Computed values

[HSE06] RhFeBaP2 (space group I-4m2) (remark: doubtful: it includes the strain energy of another functional's geometry): formation energy from the elements = -0.75 eV atom⁻¹
[HSE12s] Sc2SbTe (space group P63/mmc), (11-20) facet, slab thickness = 8.2 Å: WF = 3.85 eV
[EV93] SnVSe4 (space group C2/m), atomically thin sheet, 2 layers thick: WF = 5.16 eV
[LDA] PdPtTe2Se2 (space group P21/c), (010) facet, slab thickness = 6.5 Å (remark: doubtful): WF = 5.39 eV
[PBEsol] SnPb2STe2 (space group P3m1) (remark: doubtful: the gap is so narrow that the bands may be inverted): electron effective mass m* = 0.11 m_e
[HSE06] PdFe7B4 (space group Imma), middle dopant pair: near-Fermi-level density of states (DOS, window half-width ≈ 0.4 eV) = 0.308 states/eV per atom, spin polarization near E_F = -21.07 %, M_tot per cell = 37.23 μ_B, largest single-site spin moment (m_max) = 2.999 μ_B
[HSE12] AlNiRuMg (space group F-43m), (110) facet, slab thickness = 8.4 Å: calculated band gap = 0.00 eV
[r²SCAN+SOC] VMo3S4Te4 (space group Imm2), neutral sulfur vacancy defect (Va_S) (next to 2 Mo and 1 V), periodic cell with 24 atoms: near-Fermi-level density of states (DOS, window half-width ≈ 0.4 eV) = 0.236 states/eV per atom
[PBEsol+SOC] α-BeO, indium at the beryllium position (In_Be), site fraction 1/18 (remark: doubtful: the moment doesn't fit the electron count, so bands are partly filled on this k-mesh): M_tot per cell = 0.663 μ_B, largest single-site spin moment (m_max) = 0.187 μ_B, magnitude of the largest atomic orbital magnetic moment = 0.000 μ_B
[OFR2] Zr3Hf3CN5 (space group Pmm2), oxygen at the nitrogen position (O_N) (site 3 of 5), site fraction 1/10 (remark: doubtful: it includes the strain energy of another functional's geometry): substitutional energy = -1.26 eV
[LAK] Ru2CsAsP (space group Cmcm) (remark: doubtful: it includes the strain energy of another functional's geometry): mixing enthalpy with respect to I4/mmm CsRu2As2 and I4/mmm CsRu2P2 = -6.898 meV atom⁻¹
[PBEsol] CrCaF5 (space group C2/m), iron at the chromium position (Fe_Cr) (site 1 of 2), site fraction 1/4: substitutional energy = 1.95 eV
[r2SCAN] Cd3ZnS4 (space group R3m), (11-20) surface, 6.0 Å film: surface energy γ = 0.47 J m⁻²
[vdW-DF2] CuMgP (space group P63mc), (11-20) facet, slab thickness = 9.9 Å (remark: doubtful: the cells may differ in a second way, such as a distortion that only some of them made, so their differences needn't come from the stated change): calculated band gap = 0.72 eV
[HSE06] PtPb2 (space group I4/mcm), (100) surface, 13.9 Å film: WF = 3.62 eV
[r2SCAN] CoFe5 (space group P-3m1), (11-20) facet, slab thickness = 5.9 Å: near-Fermi-level density of states (DOS, window half-width ≈ 0.2 eV) = 0.740 states/eV per atom, spin polarization near E_F = -61.79 %, largest single-site spin moment (m_max) = 2.997 μ_B
[r2SCAN] ordered Mg0.2Cd0.8O (space group I4/m), (001) facet, slab thickness = 6.9 Å: calculated smallest direct gap = 1.106 eV
[HSE06] Ca2Ta2O7 (space group Fd-3m), Se substituting for O (next to 2 Ta), 1 in 28: substitutional energy = 5.97 eV
[HSE06] ordered Na0.75Li0.25AuBr2 (space group R-3m) (remark: doubtful: it includes the strain energy of another functional's geometry): mixing enthalpy with respect to R-3m LiAuBr2 and R-3m NaAuBr2 = 4.435 meV atom⁻¹
[HSE06] Ir4NbY2Si3 (space group P-4m2): near-Fermi-level density of states (DOS, window half-width ≈ 0.4 eV) = 0.426 states/eV per atom
[MN15] NiCl2 (space group P63mc): calculated maximum gap around the Fermi energy = 5.122 eV, calculated HOMO-LUMO gap = 5.122 eV, largest single-site spin moment (m_max) = 1.571 μ_B; vs experiment: NiCl2 (CdCl2 type, R-3m): ordered moment = 2.11 μB (for Ni); NiCl2 (R-3m): band gap = 4.7 eV (single crystal, 100 K, photoconductivity)
[r2SCAN] PdK5O2Br (space group P4/mmm), cesium at the potassium position (Cs_K) (10-fold site), site fraction 1/20: calculated maximum gap around the Fermi energy = 0.738 eV, calculated HOMO-LUMO gap = 0.738 eV
[PBEsol] orthorhombic NiGe (space group Pnma), (010) facet, slab thickness = 6.9 Å: surface energy γ = 1.72 J m⁻²
[PBEsol] Pb2CsCl5 (space group Immm), (100) facet, slab thickness = 8.7 Å: electron affinity χ = 2.99 eV